Calculations on Cd3PbSe4 (space group Pm-3m) with PET-OMat-S (machine-learned potential) yield an average volume per atom of 25.4 Å^3/atom. Experiment gives unstrained Te2V2O9 (Fdd2) a volume of 13.21 Å³/atom (diffraction). With PET-OMat-S (machine-learned potential), we obtain for Te2V2O9 (space group Fdd2) (under biaxial strain of -1.5% in the (001) plane) an average volume per atom of 13.7 Å^3/atom. With rev-vdW-DF2, we obtain for rock salt germanium carbide a mean density of states in a window of roughly ±0.2 eV centred on EF of 0.439 states/eV per atom, an average electron speed at the Fermi level of 7.037 10⁵ m/s and a ΔE relative to P63/mmc of 322.6 meV per atom. With PBE+D4, we obtain for MgZn4Se3Te2 (space group R3m) (fixed MgCd4Se3Te2 cell) (remark: doubtful: the gap is so narrow that the bands may be inverted) a hole eff. mass (directional harmonic avg.) of 0.209 m_0.